DFT results

Formula  Space group  System  Functional  Remark  Result  observed
Ge2SeS  Pmc21  sheet, 3 layers  rev-vdW-DF2  doubtful  ionization potential 4.62 eV  Ge2SeS (alloy, Pnma): ionisation energy 5.6 eV (XPS)
AlInPAs  P3m1  -  HSE06@PBE  -  calculated largest E_g near the Fermi energy 1.403 eV; calculated ε(lowest unoccupied) − ε(highest occupied) 1.403 eV  -
ordered AlAs0.75Sb0.25 (11-20) surface  R3m  4.1 Å thick film  PET-MAD-S 1.6+D3(BJ) (machine-learned potential)  -  surface energy γ 0.73 J m-2  -
monoclinic indium monoselenide  -  two-dimensional structure, 1-layer-thick film  r2SCAN+rVV10  -  calculated electronic band gap 2.03 eV  InSe (gamma, layered, R3m): optical gap 1.69 eV (few layers, 3 layers, 300 K, photoluminescence)
1T-rhodium ditelluride  P-3m1  -  LDA  -  density of states N(E) averaged over approximately E_F ± 0.2 eV 0.533 states/eV per atom; mean Fermi velocity ⟨v_F⟩ 6.533 10⁵ m/s  -
Cs2Cd2Cl3Br3  P-6m2  -  PET-OMAD-S (machine-learned potential)  -  formation enthalpy -1.46 eV per atom  -
zinc-blende cadmium sulfide (110) surface  F-43m  6.2 Å thick film  PBEsol  -  nearest-neighbor distance averaged over all atoms 2.466 Å; film thickness measured between the outermost atomic centers 4.393 Å; minimum atomic pair distance r_min 2.443 Å  -
SnHfO4 (100) surface  P-421m  7.3 Å thick film  PBEsol  -  E_vac − E_CBM 5.60 eV  -
HfZr3O8  Pmm2  -  SCAN  -  calculated largest E_g near the Fermi energy 4.700 eV; calculated ε(lowest unoccupied) − ε(highest occupied) 4.700 eV  -
eitelite MgNa2C2O6  -  -  WC  doubtful: it includes the strain energy of another functional's geometry  formation enthalpy -1.92 eV per atom  -
HgZn3S2Se2  Amm2  -  r2SCAN  -  calculated electronic band gap 1.28 eV  -
ordered Mg0.6Zn0.4O  C2/m  neutral missing magnesium atom (site 2 of 2), cell size N_atoms = 30  PBE+D3(BJ)  doubtful: the moment doesn't fit the electron count, so bands are partly filled on this k-mesh  net μ_spin per cell 1.61 μB; largest local magnetic moment (spin contribution) 0.095 μB  -
CsCrCl3  C2/m  (100) surface, 18.6 Å film  LDA  not the ground state  largest local magnetic moment (spin contribution) 3.999 μB  -
cobalt  -  (001) thin film, with a thickness of about 9 Å  RPBE  -  total magnetic moment per atom 1.73 μB/atom  -
ordered GaP0.6As0.4  R3m  -  PBE0  -  calculated electronic band gap 2.39 eV  GaP0.6As0.4 (alloy, F-43m): band gap 2.1 eV (300 K)
Al6AgAuLa2  Cmm2  substitutional cadmium impurity at the aluminum site (next to 1 Ag and 4 Al), on 1 of 18 sublattice sites  PET-OMAD-S (machine-learned potential)  -  ΔE_sub 0.35 eV  -